DFT results

r2SCAN+D3(BJ) run on monoclinic digallium pentatelluride in C2/m, No. 12 finished: V/N = 32 Å³ per atom
PBEsol run on AuAg3In in R3m finished: V/N = 18 Å³ per atom
r2SCAN+D3(BJ)-ATM run on triclinic CdGe2O5 in P-1, No. 2 finished: V/N = 11 Å³ per atom
WC run on HP3-silicon disulfide finished: V/N = 22 Å³ per atom [lab value: volume 21.34 Å³/atom (diffraction)]
r2SCAN run on orthorhombic Ga4N2PSb in Amm2, No. 38 finished: V/N = 17 Å³ per atom
r2SCAN run on cubic Cl6Fr2Te in Fm-3m, No. 225 finished: V/N = 34 Å³ per atom
vdW-DF3-opt1 run on monoclinic Pb2SSn2Te3 in C2/m, No. 12 finished: V/N = 31 Å³ per atom
PBEsol run on orthorhombic O3TiTl2 in Pnma, No. 62 finished: V/N = 20 Å³ per atom
rev-vdW-DF2 run on triclinic PtS3SnTe in P1, No. 1 finished: V/N = 23 Å³ per atom
r2SCAN+rVV10 run on monoclinic AgCa2Cu2 in C2/c, No. 15 finished: V/N = 21 Å³ per atom
PBEsol run on hexagonal BaKMo6Te6 in P-6, No. 174 finished: V/N = 25 Å³ per atom
r2SCAN run on Ta6InSn in Pm-3 finished: V/N = 19 Å³ per atom